| compound | space group | case | functional | remark | result | experiment |
|---|---|---|---|---|---|---|
| trigonal ScMg₂Rh₃ | No. 164 | - | r2SCAN | - | unscreened Drude plasma frequency ħω_p 6.02 eV; smallest principal Drude plasma energy ħω_p 5.87 eV; lowest plasmon energy ħω_pl 13.12 eV; negative of the ratio of the real to the imaginary part of the permittivity at 633 nm 0.24; total solar absorptance of an opaque surface 38 %; daylight transmission at 10 nm thickness 30 % | - |
| tetragonal CuInSe₂ | No. 121 | - | r2SCAN+rVV10 shifted to the HSE06 gap | - | refractive index at 589 nm (E ⊥ c) 2.84; refractive index nc at 589 nm 3.00 | CuInSe2 (I-42d): refractive index 2.95 (at 1378 nm, along c, spectroscopic ellipsometry); CuInSe2 (chalcopyrite, I-42d): refractive index 2.937 (single crystal, at 1378 nm, in the basal plane, 300 K, spectroscopic ellipsometry) |
| monoclinic KAuPSeS₂ | No. 12 | - | r2SCAN+rVV10 shifted to the HSE06 gap | - | n∞ 2.41; optical permittivity ε_opt 5.82; index of refraction n for 589 nm light 2.60; zero-frequency electronic birefringence Δn(0) 0.086; optical anisotropy Δn (589 nm) 0.096; threshold energy for direct absorption of 1 per micrometer 2.33 eV | - |
| orthorhombic Hf₂Al₃ | No. 43 | - | r2SCAN | - | ε2^inter(3 eV) 18; ε2^inter(5 eV) 11 | - |
| cubic Nb₃Rh | No. 225 | - | r2SCAN | - | CIELAB lightness L* 88; CIE 1976 a* coordinate -1; CIELAB b* 4; chroma (C*ab) 4 | - |
| KSrCeCl6 | P-31c | - | r2SCAN+U shifted to the HSE06 gap | - | refractive index at 589 nm (E ⊥ c) 1.56; refractive index nc at 589 nm 1.54 | - |
| monoclinic NaIrF₆ | No. 12 | - | r2SCAN shifted to the HSE06 gap | - | calculated onset energy in excess of the band gap Eg 0.01 eV; threshold energy for direct absorption of 10 per micrometer 5.15 eV; coefficient of direct absorption for 589 nm light 4.0 per μm; ideal solar cell efficiency η (thickness L = 0.5 μm, direct absorption) 8.8 % | - |
| hexagonal SrHg₃ | No. 194 | - | r2SCAN | - | reflectance (λ = 450 nm) 58 %; reflectance (λ = 550 nm) 46 %; reflectance (λ = 633 nm) 56 %; reflectance (λ = 650 nm) 57 % | - |
| monoclinic Fe₄(C₂O₄)(PO₄)₂·2H₂O | No. 14 | - | r2SCAN+U+rVV10 shifted to the HSE06 gap | - | n∞ 1.71; optical permittivity ε_opt 2.92; index of refraction n for 589 nm light 1.74; zero-frequency electronic birefringence Δn(0) 0.090; optical anisotropy Δn (589 nm) 0.103; Abbe coefficient 30 | - |
| trigonal Ta₃Mn₈Ga | No. 156 | - | r2SCAN | - | average Ta Bader charge 0.73 e; average Mn Bader charge -0.26 e; average Ga Bader charge -0.13 e | - |
| monoclinic Ag₃Au₈In | No. 10 | - | r2SCAN | - | electronic density of states at the Fermi level N(EF) 0.26 per eV per atom | - |
| monoclinic TaNb₂Se₆ | No. 12 | - | r2SCAN+rVV10 | - | formation energy per atom -1.0 eV/atom | - |
| cubic Cs₂LiFe(CN)₆ | No. 225 | - | r2SCAN | - | m*_DOS (electrons) 1.8 m₀; effective density of states for electrons at T = 300 K 6.1e+19 cm^-3; energy difference from the first conduction band to the next with the same spin 3.60 eV; absolute energy difference between the majority- and minority-spin conduction band edges 3.36 eV; effective mass of a hole (m*h) 5.6 m₀; effective hole mass for density of states calculations 5.4 m₀ | - |
| SrUO4 | Pbcm | - | r2SCAN shifted to the HSE06 gap + SOC | - | n∞ 2.00; optical permittivity ε_opt 4.01; index of refraction n for 589 nm light 2.05; zero-frequency electronic birefringence Δn(0) 0.048; optical anisotropy Δn (589 nm) 0.036; Abbe coefficient 28 | - |
| monoclinic Pb₂CuPuO₈ | No. 12 | - | r2SCAN | - | effective mass of holes in the b direction 1.6 m₀; valence-band hole effective mass at an angle of 9° to a 2.7 m₀; effective mass of holes at 9° to the ab-plane normal 9.4 m₀ | - |
| tetragonal SrRhSn₅ | No. 123 | - | r2SCAN | - | CIELAB lightness L* 83; CIE 1976 a* coordinate -1; CIELAB b* 0.00; chroma (C*ab) 1 | - |
| monoclinic Cs₃RhCl₆ | No. 12 | - | r2SCAN+rVV10 | - | average Cs Bader charge 0.87 e; average Rh Bader charge 1.04 e; average Cl Bader charge -0.61 e | - |
| TbScS3 | Pnma | - | HSE06 | 4f levels left out | calculated Eg (direct) 2.94 eV | - |
| C11H14ClN3O3S | P-1 | - | r2SCAN+rVV10 | - | m*_DOS (electrons) 10 m₀; effective density of states for electrons at T = 300 K 8.1e+20 cm^-3; splitting between the lowest and second-lowest conduction bands 0.01 eV; effective mass of a hole (m*h) 15 m₀; effective hole mass for density of states calculations 9.2 m₀; valence band effective density of states Nv at 300 K 6.9e+20 cm^-3 | - |
| rhombohedral HfH₂Po | No. 160 | - | r2SCAN | - | m*_DOS (electrons) 1.2 m₀; effective density of states for electrons at T = 300 K 3.2e+19 cm^-3; splitting between the lowest and second-lowest conduction bands 0.94 eV; effective mass of a hole (m*h) 0.26 m₀; effective hole mass for density of states calculations 1.4 m₀; valence band effective density of states Nv at 300 K 4.2e+19 cm^-3 | - |
| monoclinic Mg₁₇PdAl₁₁ | No. 8 | - | r2SCAN | - | free-carrier plasma frequency 3.88 eV; root-mean-square Fermi velocity 5.67 ×10⁵ m/s; ρ0 × λ 20.1 ×10⁻¹⁶ Ω m²; lowest plasma frequency ωp 3.79 eV; ωp,max 3.99 eV; ρ × λ (best axis) 18.9 ×10⁻¹⁶ Ω m² | - |
| Ca4Ag2Ge | R-3m | - | r2SCAN | metallic, and in good metals electrons carry most of the heat | B/G 1.66; longitudinal sound velocity 4.01 km/s; S-wave velocity VS 2.32 km/s; average elastic wave velocity vm 2.58 km/s; Debye temperature 254 K; κ_min 0.53 W/(m K) | - |
| monoclinic Co₂Ir | No. 12 | - | r2SCAN | metallic, and in good metals electrons carry most of the heat | B/G 2.14; longitudinal sound velocity 5.20 km/s; S-wave velocity VS 2.79 km/s; average elastic wave velocity vm 3.11 km/s; Debye temperature 401 K; κ_min 1.1 W/(m K) | - |
| Zn2GaTaN4 | Pmn21 | - | r2SCAN | - | 44 component of the elastic stiffness tensor in Voigt notation 65.2 GPa; 55 component of the elastic stiffness tensor in Voigt notation 67.9 GPa; 66 component of the elastic stiffness tensor in Voigt notation 69.1 GPa | - |
| monoclinic Ni₃Pt | No. 12 | - | r2SCAN | - | calculated VBM–CBM gap 0.0 eV | - |
| monoclinic Ba₂Ir₂In₃Sn | No. 8 | 193Ir Mössbauer parameters | r2SCAN | - | average isomer shift relative to Ir metal 0.17 mm/s | - |
| monoclinic FeBr₂ | No. 12 | - | HSE06 | - | calculated Eg (direct) 3.25 eV | - |
| orthorhombic CaAl₂Se₂S₂ | No. 66 | - | r2SCAN | - | energy above the convex hull 15 meV/atom; crystal binding energy relative to isolated atoms 4.40 eV/atom; ρ_calc 3.16 g/cc | - |
| tetragonal Sc₅AuAl₄ | No. 123 | - | r2SCAN | - | ε2^inter(3 eV) 12; ε2^inter(5 eV) 6.4 | - |
| monoclinic C₉H₄N₃OSTl | No. 14 | - | r2SCAN+rVV10 | - | effective electron mass in the b direction 2.4 m₀; me* at 3° from the ab-plane normal 6.9 m₀; conduction-band effective mass at 3° from the a axis 45 m₀ | - |
| trigonal AcPtPuO₆ | No. 163 | - | r2SCAN | - | formation energy per atom -2.4 eV/atom | - |
| Zr3RhS | Cmcm | - | r2SCAN | - | unscreened Drude plasma frequency ħω_p 3.16 eV; smallest principal Drude plasma energy ħω_p 2.14 eV; lowest plasmon energy ħω_pl 17.69 eV; negative of the ratio of the real to the imaginary part of the permittivity at 633 nm 0.08; total solar absorptance of an opaque surface 43 %; daylight transmission at 10 nm thickness 25 % | - |